Calculated properties

According to MACE-MPA-0 (machine-learned potential), rhombohedral NaBiS2 (sodium bismuth sulfide) (space group No. 166) has a volume per atom of 24 Å³/atom.
According to DFT (PBEsol), tetragonal FeLiP (space group No. 129) (+1.5% uniaxial strain along [110]) (remark: doubtful) has a c-axis length of 5.838 angstrom. Experimentally, unstrained FeLiP (P4/nmm) has a = 3.692, c = 6.031 Å (powder X-ray diffraction).
At the DFT (PBEsol) level, Ir (space group P63/mmc) shows a volume per atom of 14 Å³/atom. Experiment gives Ir (Fm-3m) a volume of 14.15 Å³/atom (diffraction).
At the MACE-MPA-0 (machine-learned potential) level, orthorhombic ordered Zr0.25Ti0.75O2 (space group No. 65) shows a heat of formation of -3.2 eV per atom.
At the r2SCAN meta-GGA level, Mg2ZnO3 (space group P-6m2) (+1% biaxial strain in the (0001) plane) shows an out-of-plane strain ε⊥ for the (0001) orientation of -0.769 %.
According to DFT (PBEsol), orthorhombic ZnMgSiO4 (space group No. 24) (+1.5% uniaxial strain along [010]) has a volume per atom of 11 Å³/atom.
At the DFT (PBEsol) level, monoclinic PdPtSi2 (space group No. 11) (+1.2% uniaxial strain along [001]) shows a largest Pt–ligand distance in the first coordination shell of 2.934 angstrom and a mean strain normal to the load axis of -0.432 %.
According to MACE-MPA-0 (machine-learned potential), orthorhombic ordered NaBiTe1.5Se0.5 (space group No. 44) has a heat of formation of -0.6 eV per atom.
According to r2SCAN meta-GGA, an atomically thin sheet of ReMoSe4 has a WF of 4.5 eV.
According to DFT (PBE), wurtzite indium arsenide (space group No. 186) has a K0 of 48 GPa. Measurements on InAs (F-43m) find a bulk modulus of 58 GPa.
At the r2SCAN meta-GGA level, 2H-aluminum phosphide (-3.6% biaxial strain in the (11-20) plane, other dimensions held) shows an electron effective mass of 0.32 m_e.
At the DFT-LDA level, Zn2Cd4SeTe5 (space group Pmm2) shows a harmonic mean of the directional hole effective masses of 0.128 m_e.
At the DFT-LDA level, trigonal AlGaBN3 (space group No. 156) shows a calculated energy band gap of 2.8 eV.
At the SevenNet-l3i5 (machine-learned potential) level, Cu2Co3Ni3 (space group P-4m2) shows a heat of formation of 0.0 eV per atom.
According to PET-OMat-S (machine-learned potential), hexagonal ZrN (zirconium nitride) (space group No. 194) (-1.5% biaxial strain in the (0001) plane) has a volume per atom of 12 Å³/atom. In the lab, unstrained ZrN (Fm-3m) shows a volume of 11.99 Å³/atom (diffraction).
According to rVV10, tetragonal Cd3BN3 (space group No. 123) has a DOS within ~0.2 eV of EF of 0.091 states/eV per atom.
According to DFT (PBEsol), monoclinic ZnV2O6 (zinc metavanadate) (space group No. 5) (+1.5% uniaxial strain along [001]) has a lattice parameter along the a axis of 9.822 angstrom, a lattice constant b of 3.591 angstrom, a c-axis length of 6.833 angstrom, a mass density of 3.648 g/cm3, a mean nearest-neighbour distance of 1.737 angstrom and a d_min(V–first shell) of 1.659 angstrom. In experiments on unstrained ZnV2O6 (C2), the density is 4350 kg/m³.
According to MACE-MPA-0 (machine-learned potential), orthorhombic TiSi2O6 (space group No. 21) (-0.75% biaxial strain in the (001) plane) has an E_strain of 0.587 meV per atom and an average in-plane stress (σxx + σyy)/2 (tensile > 0) of -0.781 GPa.
At the PBE0@PBE level, monoclinic HgCd5STe5 (space group No. 8) shows a calculated energy band gap of 1.8 eV.
According to DFT (PBE), orthorhombic WCoP (space group No. 62) (+0.5% biaxial strain in the (001) plane) has a volume per atom of 12 Å³/atom.
According to DFT (PBEsol), tetragonal ordered CuIn0.5Al0.5Te2 (space group No. 82) (-1.2% uniaxial strain along [110]) has a harmonic mean of the directional hole effective masses of 0.142 m_e, an E_strain of 0.856 meV per atom and a stress along the uniaxial loading direction (positive for tension) of -0.777 GPa.
According to MACE-MPA-0+D3(BJ) (machine-learned potential), 3R-molybdenum disulfide (at 2 GPa) has a minimum optical phonon frequency ω_min at the Γ point (imaginary modes negative) of 300.7 cm⁻¹.
According to r2SCAN meta-GGA, orthorhombic VCsTeO6 (space group No. 74) has a largest on-site spin moment of 0.000 μ_B.
At the PBE+D3(BJ) level, monoclinic ordered Zr0.5Ti0.5SeTe (space group No. 10) shows a volume per atom of 25 Å³/atom.